First-principles data

When the (11-20) surface of Al2AsSb in P3m1 (4.2 Å film) is calculated with PBE0@PBE, the computed direct band gap is 3.093 eV.
When Mo3CoB3 in Cmcm is calculated with DFT (r2SCAN), the average DOS within approximately ±0.4 eV of the Fermi level is 0.454 states/eV per atom.
When the (0001) hexagonal Na3Bi surface in P63/mmc (9.6 Å thin film) is calculated with DFT (LDA), the computed band-gap energy is 0.2 eV. When Na3Bi (bilayer (two triple layers), (001) oriented, P63/mmc) is measured, the band gap is 0.41 eV (few layers, film, 2 layers, 5 K, scanning tunnelling spectroscopy).
We ran DFT-PBEsol on the (10-11) surface of TaN in P-62m (4.9 Å film) and found that its surface energy σ is 2.6 J m-2.